1. Na6TiCrO7 [Pc]: PBE+U magnetic moment 0.13 μB/atom
2. SrAl2B2Se7 [R32]: MACE-MPA-0 (machine-learned potential) cell volume per atom 31.4 Å3/atom
3. Ir11Ni [P-6m2], ε_[1-100] = -1.2%, uniaxial: GFN1-xTB (tight binding) cell volume per atom 15.1 Å3/atom
4. GeBiSbTe4, sheet, -1% biaxial strain in its plane: r2SCAN+rVV10 (remark: doubtful) ionisation energy 4.79 eV
5. ordered AlTe0.5Se0.5 [R3m]: PBE+D3 (remark: without LO-TO splitting) maximum zone-center phonon frequency (no LO-TO splitting) 446 cm-1
6. Cd2Zn2S3Te [P3m1]: r2SCAN+D3(BJ) (remark: doubtful: so small a gap may close between the k-points) computed VBM–CBM gap 0.05 eV
7. GeSb2S4, two-dimensional crystal: LDA (remark: doubtful) ionisation energy 6.03 eV
8. CdMgSSe [P3m1], +1.5% biaxial strain in the (11-20) plane, other dimensions held: PBE computed VBM–CBM gap 1.19 eV
9. NbNiSi [F-43m]: LDA cell parameter a 5.568 Å, ρ 6.914 g/cm3, avg. NN distance r_NN 2.411 Å, minimum first-shell coordination distance d_min of Nb 2.411 Å, distance from Nb to its farthest first-shell neighbor 2.411 Å
10. SrZn2Ge2 [I4/mmm], (001) biaxial strain, ε = -1%: r2SCAN cell parameter a 4.342 Å, length of lattice vector c 10.63 Å, ρ 6.024 g/cm3, avg. NN distance r_NN 2.714 Å, minimum first-shell coordination distance d_min of Sr 3.324 Å, distance from Sr to its farthest first-shell neighbor 3.432 Å [lab value: unstrained SrZn2Ge2 (I4/mmm): a = 4.391, c = 10.632 Å (powder XRD)]
11. zinc-blende gallium mononitride [F-43m], under 4.5 GPa pressure: HSE06@PBE computed VBM–CBM gap 2.95 eV [lab value: GaN (zincblende, F-43m) at ambient pressure: band gap = 3.3 eV (0 K)]
12. Co2PtPd [Pmmm], (001) biaxial strain, ε = -0.75%: LDA magnetic moment 1.06 μB/atom